First-principles data

## rhombohedral ZnHgSSe (R3m)
PBEsol results
cell volume per atom: 23.9 Å³ per atom

## trigonal zirconium diselenide (P3̄m1), -3% uniaxial strain along [11-20]
PBE+D3(BJ) results
length of lattice vector a: 3.721 Å
lattice parameter c: 6.045 Å
density: 5.815 g cm⁻³
⟨dNN⟩: 2.668 Å
shortest center-to-vertex distance in the Zr coordination polyhedron: 2.668 Å
maximum distance from Zr to its first-shell neighbors: 2.686 Å
measured: unstrained ZrSe2 (CdI2 type, P-3m1): a = 3.77, c = 6.14 Å; unstrained ZrSe2 (hexagonal, P-3m1): density = 5.48 g/cm³

## tetragonal ordered Sn₀.₂Si₀.₈C (I4̄m2)
LDA results
remark: doubtful: it includes the strain energy of another functional's geometry
formation energy from the elements: 0.02 eV atom⁻¹

## trigonal ordered W₀.₅Mo₀.₅N (P3m1), +2% biaxial strain in the (0001) plane
PET-OMat-S (machine-learned potential) results
cell volume per atom: 10.5 Å³ per atom

## tetragonal FeCoB₂ (I4̄m2), -2.25% biaxial strain in the (001) plane
PBE results
cell volume per atom: 7.7 Å³ per atom

## trigonal Mn₅HgTe₆ (P3m1)
MACE-MPA-0 (machine-learned potential) results
cell volume per atom: 34.0 Å³ per atom

## monoclinic FeCo₂Ni (C2/m), +3% uniaxial strain along [010]
PET-OMat-S (machine-learned potential) results
energy difference ΔE with respect to the unstrained lattice: 5.259 meV/atom
applied uniaxial stress (σ > 0 for tension): 4.656 GPa

## ZnGa2S4 (I-4), on the lattice of ZnGa2Se4
LDA results
computed bandgap: 1.74 eV

## La2MnAlO6 (P4/mmm), at 16 GPa
SevenNet-0 (machine-learned potential) results
cell volume per atom: 10.8 Å³ per atom

## tetragonal Sr₂ZrSnO₆ (I4/m)
r2SCAN results
cell volume per atom: 13.6 Å³ per atom

## tetragonal LuNi₂Si₂ (I4/mmm), -1% biaxial strain in the (001) plane
r2SCAN results
length of lattice vector a: 3.851 Å
lattice parameter c: 9.527 Å
density: 8.193 g cm⁻³
⟨dNN⟩: 2.408 Å
shortest center-to-vertex distance in the Si coordination polyhedron: 2.268 Å
maximum distance from Si to its first-shell neighbors: 2.368 Å

## double perovskite LiLa₂RuO₆, -2.25% biaxial strain in the (010) plane, other dimensions held
vdW-DF2 results
remark: doubtful: the gap is so narrow that the bands may be inverted
electron band mass: 1.41 m0

## bismuth selenide, nanosheet
r2SCAN results
ionization energy: 6.25 eV

## hexagonal trititanium aluminide (P6₃/mmc), -2.25% biaxial strain in the (0001) plane, other dimensions held
r2SCAN results
energy difference ΔE with respect to the unstrained lattice: 17.55 meV/atom
direction-averaged in-plane stress σip (positive for tension): -7.178 GPa

## wurtzite magnesium telluride, -3.6% biaxial strain in the (0001) plane
PBEsol results
length of lattice vector a: 4.398 Å
lattice parameter c: 7.657 Å
density: 3.934 g cm⁻³
⟨dNN⟩: 2.748 Å
shortest center-to-vertex distance in the Mg coordination polyhedron: 2.748 Å
maximum distance from Mg to its first-shell neighbors: 2.778 Å
measured: unstrained MgTe (wurtzite, P63mc): a = 4.54, c = 7.39 Å (298 K), density = 3.85 g/cm³

## orthorhombic Ga₃P₂N (Cmc2₁)
vdW-DF-cx results
computed bandgap: 1.47 eV

## SnC3Si (R3m)
LDA results
electron band mass: 0.21 m0

## Heusler MnAu₂Al
PBE results
magnetic moment: 0.97 μB per atom
measured: saturation moment per atom = 1.05 μB (L2_1)

## trigonal AlBN₂ (P3m1)
rev-vdW-DF2 results
computed bandgap: 0.19 eV

## monoclinic Cs₆ZnSnTe₆ (Cm)
PET-OMat-S+D3(BJ) (machine-learned potential) results
modulus of rigidity (Hill average): 4.18 GPa
Young's modulus (Voigt–Reuss–Hill average): 11.20 GPa

## rhombohedral BiSbSe₃ (R3m)
PBE+D3(BJ) results
cell volume per atom: 27.2 Å³ per atom

## tetragonal ordered Hf₀.₇₅Zr₀.₂₅O₂ (I4̄2m), -3% uniaxial strain along [001]
PBE results
computed direct band gap: 4.164 eV

## orthorhombic GeZr₂O₆ (C222)
r2SCAN results
remark: doubtful: it includes the strain energy of another functional's geometry
formation energy from the elements: -2.86 eV atom⁻¹

## Co2Al13Cd (Amm2), -0.5% biaxial strain in the (001) plane
WC results
cell volume per atom: 16.1 Å³ per atom

## GaP (P-6m2)
PET-OMAD-S (machine-learned potential) results
Debye temperature derived from elastic moduli: 274.3 K
measured: GaP (cubic, F-43m): Debye temperature = 460 K

## rock-salt lithium bromide
PBE0@PBE results
computed bandgap: 7.07 eV
measured: band gap = 7.6 eV

## ordered MoS₁.₅Se₀.₅, nanosheet
PBE results
average two-dimensional elastic modulus E2D: 118.7 N/m

## cubic lead titanate (Pm3̄m), at 10 GPa
PET-OMat-S+D3(BJ) (machine-learned potential) results
cell volume per atom: 11.7 Å³ per atom
measured: PbTiO3 (P4mm) at ambient pressure: volume = 12.63 Å³/atom (diffraction)

## monoclinic TlGaSTe (Pm)
PBE results
formation energy from the elements: -0.23 eV atom⁻¹

## trigonal HfTiNbN₃ (P3m1)
PBEsol results
D(E) averaged from about 0.4 eV below to about 0.4 eV above EF: 0.399 states/eV per atom

## bcc Si (Im-3m)
PBEsol results
density: 3.264 g cm⁻³
⟨dNN⟩: 2.648 Å
length of lattice vector a: 3.057 Å
minimum pair distance r_min around Si sites: 2.648 Å
measured: Si (Fd-3m): density = 2.3 g/cm³ (298 K, rounded value)

## tetragonal PbTiO₂Te (I4mm)
r2SCAN results
remark: doubtful: it includes the strain energy of another functional's geometry
formation energy from the elements: -1.68 eV atom⁻¹